Simulation summary

tetragonal SrVAs2 in I4/mmm, No. 139 by TPSS (remark: doubtful) => electronic DOS in a window of about ±0.2 eV centered on the Fermi energy 0.623 states/eV per atom
monoclinic Na2H2SbCl in Pm, No. 6, pressurized to 1 GPa by DFT-LDA => calculated direct band gap 0.788 eV
Zr2MoTiSe8, atomically thin sheet by DFT-LDA => net magnetization 0.0 μB/atom
rhombohedral TaNbFe4In2 in R-3m, No. 166, (0001) biaxial strain, ε = -1.2% by revPBE => strain energy Es 5.134 meV atom⁻¹, mean in-plane normal stress in the tension-positive convention -4.456 GPa
orthorhombic HfMoSi4 in F222, No. 22 by DFT (PBEsol) => formation energy per atom -0.5 eV/atom
tetragonal LaRu2Cd2B in P4/mmm, No. 123, (001) biaxial strain, ε = +3% by r2SCAN meta-GGA => electronic DOS in a window of about ±0.2 eV centered on the Fermi energy 0.517 states/eV per atom, strain energy Es 22.30 meV atom⁻¹, mean in-plane normal stress in the tension-positive convention 6.269 GPa
tetragonal Li2TaNbS6 in P4/m, No. 83, pressurized to 6 GPa by PET-OMat-S (machine-learned potential) => atomic volume 19 A^3/atom
orthorhombic VWSi4 in Cmmm, No. 65 by r2SCAN meta-GGA => unit cell dimension a 4.489 Å, cell length b 7.780 Å, c-axis lattice parameter 4.483 Å, ρ_calc 7.364 g/cm^3, average nearest-neighbor distance 2.567 Å
orthorhombic NbW2MoSe8 in Pmm2, No. 25, ε_[001] = -1%, uniaxial by rev-vdW-DF2 => longest center-to-vertex distance in the Se coordination polyhedron 2.590 Å, average strain perpendicular to the loading direction 0.199 %
tetragonal Ga2S2Te in I4_1md, No. 109, (001) biaxial strain, ε = -3.6% by r2SCAN+rVV10 => reciprocal of the direction-averaged inverse hole effective mass 0.472 m_e
monoclinic YScSi2O7 in C2/c, No. 15, C2-ordered, unlike-pair fraction 33% by DFT (PBEsol) => conduction-band effective mass 2.48 m_e
tetragonal CdZnO2 in P4/mmm, No. 123, pressurized to 1 GPa by optB88-vdW => electronic DOS in a window of about ±0.2 eV centered on the Fermi energy 0.080 states/eV per atom
Sb3GaSe4Te2, atomically thin sheet by DFT (PBE) (remark: without LO-TO splitting) => highest optical phonon frequency at Γ 249 1/cm
tetragonal BiMnO3 in P4mm, No. 99, pressurized to 6 GPa by SevenNet-0 (machine-learned potential) (remark: doubtful: it relaxed to a cell whose proportions differ from the given one's by over 8%) => atomic volume 12 A^3/atom
rhombohedral YAlN2 in R-3m, No. 166 by PET-MAD-S 1.6+D3(BJ) (machine-learned potential) => atomic volume 11 A^3/atom
half-Heusler LuPtBi by DFT (PBE) => ρ_calc 12.89 g/cm^3, average nearest-neighbor distance 2.893 Å, unit cell dimension a 6.682 Å, mean Lu-site bond distance (CN = 4) 2.893 Å [lab value: a = 6.586 Å (295 K, powder X-ray diffraction refinement)]
trigonal SnSiC2 in P3m1, No. 156 by BLYP => calculated Eg 1.2 eV
InGaPAs in P3m1, +3.6% shear strain between [1-100] and [11-20] by WC => strain energy Es 3.141 meV atom⁻¹, stress in shear 1.184 GPa
tetragonal MgZnO2 in P4/mmm, No. 123, ε_[100] = +1%, uniaxial by HSE06 hybrid DFT => calculated direct band gap 4.881 eV [lab value: MgZnO2 (alloy, P63mc): band gap = 4.5 eV (film)]
trigonal KLi2Mn6O12 in P-3, No. 147 by r2SCAN meta-GGA => maximum spin magnetic moment on a single atom 3.460 Bohr magnetons
trigonal ZrPt2Se6 in P-3m1, No. 164, ε_[1-100] = -1%, uniaxial by PBE+D3(BJ) => calculated Eg 0.0 eV
GeSSe, atomically thin sheet, lattice parameters set to SnSSe values by DFT-LDA => average nearest-neighbor distance 2.484 Å, thickness d from the bottommost to the topmost atom 2.890 Å, mean Ge-site bond distance (CN = 6) 2.535 Å
ZrW2TiSi4 in Pm, +1.5% biaxial strain in the (001) plane, other dimensions held by DFT (PBE) => average nearest-neighbor distance 2.565 Å, d_min(W–first shell) 2.603 Å, longest center-to-vertex distance in the W coordination polyhedron 2.722 Å
TiSnS4 in I-4, +3% uniaxial strain along [001], other dimensions held by DFT-LDA => lowest ω_opt(Γ) (< 0 if imaginary) 67.74 1/cm